Computed values

AgAlCrTaVW (space group P4mm, no. 99) by r2SCAN => formation energy from the elements -0.11 eV/atom
HfMn2Se4 (space group C2/c, no. 15) by r2SCAN+rVV10 => formation energy from the elements -1.13 eV/atom
F3Fe (space group P6_3/mmc, no. 194) by r2SCAN+U => formation energy from the elements -2.51 eV/atom; vs experiment: F3Fe (R-3c): formation enthalpy = -1039 kJ/mol
O5ScYZr (space group P-1, no. 2) by r2SCAN => formation energy from the elements -3.81 eV/atom
S2Si (space group P2_1/c, no. 14) by r2SCAN+rVV10 => formation energy from the elements -0.75 eV/atom; vs experiment: S2Si (Ibam): formation enthalpy = -250 kJ/mol (298 K, thermochemical tables)
RhTiS3 (space group P21/m) by r2SCAN+rVV10 => formation energy from the elements -1.12 eV/atom
Ni4Pd5Cu (space group P4/mmm) by r2SCAN => formation energy from the elements -0.01 eV/atom
Ga2Mg2O5 (space group C2/m, no. 12) by r2SCAN => formation energy from the elements -2.48 eV/atom